Task: estimate the TPSSh result for H8Ni3P2O12 in P21/c.
Answer: net moment 0.2 μB/atom

Q: What does WC give for Pb2CoVO6 in Fm-3m (in the unit cell of Pb2CoNbO6) (remark: doubtful: the cells may be in different spin or electronic states, so their differences needn't come from the stated change)?
A: The net moment is 0.4 μB/atom.

Task: estimate the HSE06 result for FeGe2F6 in P-1 (-3% biaxial strain in the (001) plane, other dimensions held).
Answer: net moment 0.4 μB/atom

Q: What does HISS give for UCuP2 in P4/nmm?
A: The net moment is 0.5 μB/atom.
In experiments on UCuP2 (I4/mmm), the saturation moment per atom is 0.245 μB (single crystal, magnetisation).